Zn3PBi in Pmmm, at 16 GPa by LDA => volume 17.0 Å³ per atom
hexagonal La2O2S in P-3m1, +4.5% shear strain between [11-20] and [1-100] by LDA => energy relative to the unstrained cell 6.013 meV/atom, shear stress 2.238 GPa
PdPtSi (palladium platinum silicide) in P-62m by LAK => calculated band gap 0.00 eV
BaPbAsBr in Pmm2 by HSE06@PBE => calculated band gap 0.68 eV
WTi$_2$VO$_8$ (tungsten titanium vanadium oxide) in C222, +3.6% uniaxial strain along [010], other dimensions held by PBE => density of states within about 0.4 eV of the Fermi level 0.514 states/eV per atom, spin polarisation near the Fermi level 58.54 %, largest spin moment on one atom 1.808 μB
CaMnFeBi2 in I-4m2 by PET-OMat-S (machine-learned potential) => volume 23.6 Å³ per atom
Ba$_2$TiNbO$_6$ (barium titanium niobium oxide) in P4/mmm by LAK => density of states within about 0.2 eV of the Fermi level 0.233 states/eV per atom
Co$_2$FeNbO$_6$ (cobalt iron niobium oxide) in P2$_1$/c by PBE+U => lattice constant a 5.289 Å, lattice constant b 5.298 Å, lattice constant c 9.276 Å, β of the conventional cell 124.4 °
PbO (lead oxide), freestanding sheet, on the lattice of SnO by LDA (remark: doubtful: it relaxed to a cell whose proportions differ from the given one's by over 8%) => electron affinity 2.86 eV
ThMoB$_4$ (thorium molybdenum boride) in Cmmm by SevenNet-0 (machine-learned potential) => volume 11.4 Å³ per atom; vs experiment: volume = 11.35 Å³/atom (diffraction)
Pd-Au-In compound PdAu$_2$In$_3$ in P3m1 by PBEsol => formation energy -0.10 eV per atom
GeO, sheet by PBEsol => electron affinity 3.50 eV
Cs$_2$AgBiBr$_6$ (cesium silver bismuth bromide) in Fm-3m by PET-OMat-S (machine-learned potential) => bulk modulus 21 GPa; vs experiment: bulk modulus = 27.3 GPa
AlTiGeN in P-6m2, -2% biaxial strain in the (0001) plane by rev-vdW-DF2 (remark: doubtful: the k-mesh, or the interpolation on it, may be too coarse) => density of states within about 0.2 eV of the Fermi level 0.333 states/eV per atom
Ta-W-Co compound TaWCo$_6$ in P-6m2 by AM05 (remark: doubtful: it includes the strain energy of another functional's geometry) => formation energy -0.20 eV per atom
ordered GaTe$_{0.5}$Se$_{0.5}$ in R3m, +0.75% uniaxial strain along [1-100] by PBE+D3(BJ) => energy relative to the unstrained cell 0.334 meV/atom, uniaxial stress, positive in tension 0.524 GPa